DFT results

Task: estimate the DFT-PBEsol result for B2 YZn (Pm-3m).
Answer: lattice constant a 3.521 Å, density 5.867 g/cm³ and mean distance to the nearest neighbour 3.050 Å
As measured, it has a = 3.56 Å (diffraction).

Q: What does DFT-PBEsol give for rhombohedral Ru<sub>3</sub>Co<sub>2</sub>Al<sub>5</sub> (R-3m, rhombohedral)?
A: The lattice constant a is 4.131 Å, the lattice constant c is 25.33 Å, the density is 7.399 g/cm³ and the mean distance to the nearest neighbour is 2.510 Å.

Task: estimate the rev-vdW-DF2 result for triclinic NCl (P-1, triclinic) (remark: doubtful).
Answer: lattice constant a 3.748 Å, lattice constant b 5.056 Å and lattice constant c 5.249 Å

Q: What does DFT-r2SCAN give for hexagonal YNi<sub>3</sub>Si<sub>2</sub> (P6/mmm, hexagonal)?
A: The lattice constant a is 5.159 Å, the lattice constant c is 3.576 Å, the density is 6.469 g/cm³ and the mean distance to the nearest neighbour is 2.436 Å.

Q: What does DFT-r2SCAN give for tetragonal Ni<sub>3</sub>Au<sub>2</sub>Zn<sub>3</sub> (P-4m2, tetragonal) (under uniaxial strain of +1.5% in the [001] direction)?
A: The lattice constant a is 3.731 Å, the lattice constant c is 7.639 Å, the density is 11.97 g/cm³, the mean distance to the nearest neighbour is 2.628 Å, the shortest distance from Au to its first shell of neighbours is 2.623 Å and the longest distance from Au to its first shell of neighbours is 2.717 Å.

Task: estimate the DFT-r2SCAN result for GeSnSTe (P4/mmm) (at 2 GPa).
Answer: lattice constant a 4.198 Å, lattice constant c 5.779 Å, density 5.723 g/cm³ and mean distance to the nearest neighbour 2.889 Å

Q: What does r2SCAN+rVV10 give for trigonal Ti<sub>3</sub>S<sub>4</sub>Te<sub>2</sub> (P-3m1, trigonal)?
A: The lattice constant a is 3.522 Å, the lattice constant c is 18.41 Å, the density is 4.427 g/cm³ and the mean distance to the nearest neighbour is 2.498 Å.

Q: What does DFT-r2SCAN give for monoclinic Pd<sub>8</sub>Sn<sub>3</sub> (C2/m, monoclinic)?
A: The lattice constant a is 8.612 Å, the lattice constant b is 4.042 Å, the lattice constant c is 10.77 Å, the density is 11.22 g/cm³, the mean distance to the nearest neighbour is 2.746 Å and the β of the conventional cell is 107.5 °.